Q: What does PBEsol give for substitutional niobium on the germanium site (Nb_Ge) in Cu₂GeTe₃ in Cm (1-in-5 replacement)?
A: The density of states within about 0.4 eV of the Fermi level is 0.305 states/eV per atom.

Task: estimate the HSE06 result for a neutral scandium-on-iridium antisite (Sc_Ir) in IrSc₂O₆ in P4₂/mnm (36-atom supercell).
Answer: density of states within about 0.4 eV of the Fermi level 0.155 states/eV per atom

Task: estimate the HSE06 result for Mo substituting for Au in delta-AuSn in P63/mmc (1 in 16).
Answer: density of states within about 0.4 eV of the Fermi level 0.375 states/eV per atom

Task: estimate the PBEsol result for Sb substituting for Bi in Pt9In2Bi in P4/mmm (1 in 4).
Answer: density of states within about 0.4 eV of the Fermi level 0.493 states/eV per atom

Task: estimate the PBEsol result for Al₆Au₃Co in P3m1.
Answer: density of states within about 0.4 eV of the Fermi level 0.245 states/eV per atom

Q: What does BEEF-vdW give for a neutral La vacancy (12-fold site) in La3PdIn11 in P4/mmm (30-atom cell)?
A: The density of states within about 0.4 eV of the Fermi level is 0.530 states/eV per atom.

In the lab, Co2B (I4/mcm) shows an ordered moment of 0.764 μB (for Co, saturation magnetization).
Q: What does r2SCAN+rVV10 give for Co₂B in I4/mcm?
A: The density of states within about 0.4 eV of the Fermi level is 0.649 states/eV per atom, the spin polarisation near the Fermi level is -60.05 % and the largest spin moment on one atom is 1.445 μB.

Q: What does r2SCAN+SOC give for a neutral ruthenium self-interstitial (Ruᵢ) in CoRuTa₂Si₂ in R-3m (24-atom supercell)?
A: The density of states within about 0.4 eV of the Fermi level is 0.421 states/eV per atom.

Task: estimate the LDA result for Sn₃Sc₁₀Sb₃ in P-62m.
Answer: density of states within about 0.4 eV of the Fermi level 0.867 states/eV per atom

Q: What does optB88-vdW give for MnTiSrBaSe₆ in P3m1?
A: The density of states within about 0.4 eV of the Fermi level is 0.396 states/eV per atom, the spin polarisation near the Fermi level is 2.28 % and the largest spin moment on one atom is 2.773 μB.

Task: estimate the LDA result for a neutral nitrogen monovacancy (V_N) in Mo₃NbC₂N₂ in P-6m2 (32-atom supercell).
Answer: density of states within about 0.4 eV of the Fermi level 0.337 states/eV per atom

Q: What does HSE06 give for substitutional titanium on the zirconium site (Ti_Zr) (site 2 of 3) in Al₂W₃Zr₃C₄ in P3m1 (1-in-12 replacement)?
A: The density of states within about 0.4 eV of the Fermi level is 0.325 states/eV per atom.